* Ag3AuCu2Sn2 (space group Amm2), at 20 GPa: LAK density of states within about 0.2 eV of the Fermi level 0.241 states/eV per atom
* trigonal Re7Ta3 (space group P3m1, No. 156): PBEsol density of states within about 0.2 eV of the Fermi level 0.930 states/eV per atom
* γ-AlTi (space group P4/mmm, No. 123): RPBE density of states within about 0.2 eV of the Fermi level 0.905 states/eV per atom, mean Fermi velocity 3.696 10⁵ m/s
* CuGe4Se2Te3 (space group Cm): PW91 density of states within about 0.2 eV of the Fermi level 0.375 states/eV per atom
* ReS3SeW, sheet: PBEsol density of states within about 0.2 eV of the Fermi level 0.480 states/eV per atom
* β-Cr2N, (0001) in-plane biaxial strain of +1.5%, no out-of-plane cell relaxation: PW91 density of states within about 0.2 eV of the Fermi level 1.044 states/eV per atom
* Ru2Mo (space group C2/c): PBE density of states within about 0.2 eV of the Fermi level 0.866 states/eV per atom, Drude plasma energy (mean over directions) 5.588 eV, resistivity times mean free path, ρλ (mean over directions) 7.684 10⁻¹⁶ Ω m²
* RuTiO4 (space group Cmmm): LDA density of states within about 0.2 eV of the Fermi level 0.630 states/eV per atom, spin polarisation near the Fermi level -33.76 %, largest spin moment on one atom 0.668 μB
* hexagonal Pt2Si (space group P-62m, No. 189), (0001) in-plane biaxial strain of -1.5%: PBEsol density of states within about 0.2 eV of the Fermi level 0.214 states/eV per atom, energy relative to the unstrained cell 3.863 meV/atom, mean in-plane stress, positive in tension -3.130 GPa
* orthorhombic Os2ReSi2Y (space group Cmmm, No. 65), under an applied pressure of 6 GPa: optB86b-vdW density of states within about 0.2 eV of the Fermi level 0.687 states/eV per atom
* HfCoSi4 (space group Amm2): PBE density of states within about 0.2 eV of the Fermi level 0.527 states/eV per atom
* orthorhombic FeNiPdPt (space group Cmmm, No. 65), (001) in-plane biaxial strain of +0.75%: PBE density of states within about 0.2 eV of the Fermi level 1.014 states/eV per atom, spin polarisation near the Fermi level -51.31 %, largest spin moment on one atom 3.044 μB, energy relative to the unstrained cell 1.414 meV/atom, mean in-plane stress, positive in tension 2.471 GPa
* B2 CuPd (space group Pm-3m, No. 221): revPBE (remark: doubtful) density of states within about 0.2 eV of the Fermi level 0.681 states/eV per atom
* tetragonal N3W4 (space group I4/mmm, No. 139): PBEsol density of states within about 0.2 eV of the Fermi level 0.668 states/eV per atom
* hexagonal NiPdSi (space group P-62m, No. 189): PBEsol density of states within about 0.2 eV of the Fermi level 0.239 states/eV per atom
* orthorhombic ordered Zr0.5Ti0.5Si (space group Pmn21, No. 31), (001) in-plane biaxial strain of +0.5%: LDA density of states within about 0.2 eV of the Fermi level 0.292 states/eV per atom
* monoclinic Al3Zn2 (space group C2/m, No. 12): PBEsol density of states within about 0.2 eV of the Fermi level 0.355 states/eV per atom
* orthorhombic ordered Ta0.5Nb0.5O2 (space group Cmmm, No. 65), under an applied pressure of 10 GPa: PBEsol density of states within about 0.2 eV of the Fermi level 0.452 states/eV per atom
* tetragonal Co3FeMnPd3 (space group P4mm, No. 99), (001) in-plane biaxial strain of +1.6%, no out-of-plane cell relaxation: PBE density of states within about 0.2 eV of the Fermi level 0.935 states/eV per atom, spin polarisation near the Fermi level -65.39 %, largest spin moment on one atom 3.767 μB, energy relative to the unstrained cell 6.699 meV/atom, mean in-plane stress, positive in tension 4.971 GPa
* tetragonal Cu3In4 (space group I4/mmm, No. 139), (100) in-plane biaxial strain of +3%, no out-of-plane cell relaxation: r2SCAN density of states within about 0.2 eV of the Fermi level 0.352 states/eV per atom, energy relative to the unstrained cell 11.17 meV/atom, mean in-plane stress, positive in tension 2.710 GPa
* orthorhombic B2N3Sb (space group Fmm2, No. 42): LDA (remark: doubtful) density of states within about 0.2 eV of the Fermi level 0.168 states/eV per atom
* CaCu5-type Co5La (space group P6/mmm, No. 191): PBE density of states within about 0.2 eV of the Fermi level 1.531 states/eV per atom, spin polarisation near the Fermi level -80.50 %, largest spin moment on one atom 1.450 μB [experiment: ordered moment 1.76 μB (for Co, 293 K, time-of-flight neutron powder diffraction)]
* monoclinic IrPdPt2Si4 (space group Pm, No. 6): PBEsol density of states within about 0.2 eV of the Fermi level 0.238 states/eV per atom
* orthorhombic CoFePt (space group Imm2, No. 44): PBEsol density of states within about 0.2 eV of the Fermi level 1.112 states/eV per atom, mean Fermi velocity 2.738 10⁵ m/s, spin polarisation near the Fermi level -63.71 %, largest spin moment on one atom 2.719 μB, Drude plasma energy (mean over directions) 5.651 eV, resistivity times mean free path, ρλ (mean over directions) 7.293 10⁻¹⁶ Ω m²